Calculated properties

r²SCAN gives cubic LiYZnAl in F-43m a volume of 18.4 Å³/atom.
r²SCAN, from the Fermi surface gives hexagonal Dy₂NiAs₂ in P6₃/mmc an average plasma frequency of 2.06 eV.
a learned potential, at 300 K with vibrations, on a structure that the potential relaxed and DFT didn't predicts that cubic Ca₅Pd₆Ge₆ in Im-3m has a finite-temperature volume V at 300 K (MLIP, vibrations included) of 19.78 Å³/atom. When it is measured, the volume is 19.88 Å³/atom (293 K, diffraction).
r²SCAN predicts that rhombohedral Li₉Lu in R-3m (spin-unpolarized) has a ρ of 1.82 g/cm^3, a cohesive energy (E_coh) of 1.75 eV atom⁻¹ and a DOS at EF of 0.586 per eV per atom.
PBEsol, from the Fermi surface gives tetragonal Hf₂Pb in I4/mmm an average plasma frequency of 4.67 eV.
r²SCAN gives tetragonal NaICl₄ in I4/mcm a volume of 28.0 Å³/atom.
r²SCAN gives tetragonal CsCaTaO₄ in P4/nmm (remark: without LO-TO splitting) a highest-frequency Γ mode without LO–TO splitting of 778 cm⁻¹.
PBEsol with the coupling to phonons predicts that tetragonal LaYTe in I4/mmm has a Sommerfeld coefficient of 10.53 mJ/(mol K²).